{"formula": "CsCl-type CdSc", "case": "at 1 GPa", "xc": "PBE", "lattice parameter along the a axis [angstrom]": 3.528, "density [g/cm3]": 5.951, "average nearest-neighbour interatomic distance [angstrom]": 3.055, "Sc-site bond length averaged over the 8 nearest neighbours [angstrom]": 3.055, "measured": "CdSc (CsCl type, Pm-3m) at ambient pressure: a = 3.513 Å (298 K)"}
{"formula": "rutile TiO2", "sg": "P42/mnm", "xc": "PBE", "cell volume per atom [Å^3/atom]": 10.7, "measured": "volume = 10.41 Å³/atom (diffraction)"}
{"formula": "HgNa3", "sg": "Fm-3m, no. 225", "xc": "LDA", "cell volume per atom [Å^3/atom]": 23.0}
{"formula": "InAlSc8N10", "sg": "P4/m, no. 83", "case": "+4.5% shear strain between [110] and [001]", "xc": "PBEsol", "harmonic average of the effective mass of holes over crystal directions [m_e]": 0.406, "E_strain [meV/atom]": 11.44, "shear stress [GPa]": 7.334}
{"formula": "ZnLa6GeC2", "sg": "P4/mmm, no. 123", "xc": "SevenNet-l3i5 (machine-learned potential)", "remark": "without LO-TO splitting", "highest phonon wavenumber at q = 0 (without LO–TO splitting) [cm-1]": 356}
{"formula": "AgCuAu", "sg": "I4mm", "case": "at 16 GPa", "xc": "PBE+rVV10L", "DOS near E_F (about ±0.2 eV) [states/eV per atom]": 0.285, "mean carrier speed at the Fermi energy [10⁵ m/s]": 10.68}
{"formula": "Mg2GeSiO6", "sg": "R3, no. 146", "xc": "PBE", "conduction-band effective mass [m_e]": 0.39}
{"formula": "luzonite-type AlGa3As4", "xc": "r2SCAN", "lattice parameter along the a axis [angstrom]": 5.680, "density [g/cm3]": 4.854, "average nearest-neighbour interatomic distance [angstrom]": 2.457, "minimum first-shell distance around Ga [angstrom]": 2.461, "d_max from Ga to its first coordination shell [angstrom]": 2.461}
{"formula": "ZnMg2CdS3Se", "sg": "Cm, no. 8", "case": "+2.4% biaxial strain in the (001) plane, other dimensions held", "xc": "SevenNet-0+D3(BJ) (machine-learned potential)", "E_strain [meV/atom]": 9.878, "average in-plane stress (tensile positive) [GPa]": 2.719}
{"formula": "MoWS6", "sg": "Amm2, no. 38", "xc": "vdW-DF-cx", "remark": "doubtful", "DOS near E_F (about ±0.2 eV) [states/eV per atom]": 0.379}
{"formula": "hexagonal diamond silicon", "xc": "LDA", "lowest zone-centre optic mode frequency (negative when imaginary) [cm-1]": 95.20}
{"formula": "ice VIII (water)", "xc": "GW (G₀W₀@PBE)", "computed smallest direct gap [eV]": 8.882, "measured": "H2O (ice, P63/mmc): optical gap = 7.4 eV (ultraviolet absorption edge)"}
{"formula": "TiTa2HfO8", "sg": "Pm, no. 6", "case": "at 8 GPa", "xc": "rSCAN", "DOS near E_F (about ±0.4 eV) [states/eV per atom]": 0.352, "spin polarization ratio near the Fermi energy [%]": 40.01, "largest on-site spin moment [Bohr magnetons]": 0.617}
{"formula": "H4NF", "sg": "P63mc, no. 186", "xc": "GW (G₀W₀@PBE)", "computed band-gap energy [eV]": 9.54}
{"formula": "NbWMo2Ge8", "sg": "Pmmm", "xc": "PBEsol", "lattice parameter along the a axis [angstrom]": 3.311, "b-axis length [angstrom]": 6.635, "lattice parameter c [angstrom]": 8.259, "density [g/cm3]": 9.606, "average nearest-neighbour interatomic distance [angstrom]": 2.685, "minimum first-shell distance around Mo [angstrom]": 2.690}
{"formula": "LaNbO4 (lanthanum niobate)", "sg": "P-4m2, no. 115", "xc": "PBE0", "computed smallest direct gap [eV]": 4.165, "measured": "LaNbO4 (monoclinic fergusonite, C2/c): band gap = 4.35 eV (powder, UV-vis diffuse reflectance)"}